crystal; symmetry; system; functional; mean atomic volume [Å3/atom]; experimental value
monoclinic InSc6N7; C2/m; -; DFT-PBE; 12; -
monoclinic Ga2In4P3As3; Cm; -2.25% [001] uniaxial strain; DFT-PBEsol; 25; -
trigonal SnGeSe4; P-3m1; -; PBE+D3(BJ); 24; -
hexagonal Cu2Ba2PSb; P-6m2; ε_biax = -1% in the (0001) plane; DFT-PBEsol; 25; -
tetragonal Al3NiW; I4mm; P = 5 GPa; SevenNet-l3i5 (machine-learned potential); 14; -
ZrCd3; Pm-3m; -; AM05; 20; ZrCd3 (P4/mmm): volume = 20.99 Å³/atom (diffraction)
rhombohedral AlGa5P6; R3; -; DFT-PBEsol; 20; -
HfSiO4; Cmmm; -; DFT-r2SCAN; 10; HfSiO4 (I41/amd): volume = 10.73 Å³/atom (diffraction)
tetragonal AlGaP2; P-4m2; +1.5% [100] uniaxial strain; DFT-PBE; 21; -
CrMoN2; P-3m1; +1.5% biaxial strain in the (0001) plane; PET-MAD-S 1.6 (machine-learned potential); 9; -
orthorhombic Fe5Mn3; Cmm2; P = 12 GPa; DFT-PBEsol; 10; -
trigonal Mo7WN8; P3m1; ε_biax = -4.5% in the (0001) plane; revTPSS; 9; -
C15 V2Zr; -; -; DFT-r2SCAN; 16; volume = 17.15 Å³/atom (diffraction)
tetragonal Ti2PbSrO6; I-42m; -; DFT-PBEsol; 12; -
Zn3P2; Pn-3m; -; DFT-PBEsol; 18; Zn3P2 (P42/nmc): volume = 18.59 Å³/atom (diffraction)
Ti3TaIrCu5; Amm2; at 8 GPa; MACE-MPA-0 (machine-learned potential); 14; -
SnGe3Se4; C2/m; +1% biaxial strain in the (001) plane; DFT-PBEsol; 23; -
Y2CdSe4; Fd-3m; at 0.5 GPa; PET-OMat-S (machine-learned potential); 29; -
monoclinic SbNO; P2_1/c; -; DFT-PBEsol; 12; -
monoclinic CSnO4; C2; -; DFT-PBEsol; 11; -
NiAs-type PtSb; P63/mmc; +2% biaxial strain in the (0001) plane; PET-OMAD-S (machine-learned potential); 21; unstrained PtSb (P63/mmc): volume = 20.10 Å³/atom (diffraction)
orthorhombic SnZrSe4; Imma; -; DFT-PBE; 28; -
hcp Ru; P6_3/mmc; P = 4 GPa; vdW-DF-cx; 13; Ru (P63/mmc) at ambient pressure: volume = 13.55 Å³/atom (diffraction)
cubic SnSi7; P-43m; -; PET-MAD-S 1.6 (machine-learned potential); 22; -
GeSi7C7Sn; P3m1; -0.5% uniaxial strain along [0001]; DFT (LDA); 12; -
body-centered cubic Nb; -; -; GFN1-xTB (tight binding); 19; volume = 17.98 Å³/atom (diffraction)
PtNiGeSi; P21; -2.25% uniaxial strain along [100]; DFT-PBE; 14; -
orthorhombic Zr3Sn3N8; Imm2; -; MACE-MPA-0 (machine-learned potential); 14; -
Ti3Co3Ge2Si; P-6; -2% biaxial strain in the (0001) plane; SevenNet-0 (machine-learned potential); 13; -
monoclinic Mn2Ti7Na2O19; C2/m; -; PBE+U; 12; -
PdAu4Cu3Sn4; C2/m; -1.6% uniaxial strain along [010]; DFT (LDA); 17; -
triclinic Ge2BiSbTe5; P1; ordered, space group P1, 56% unlike pairs; PET-OMat-S (machine-learned potential); 34; -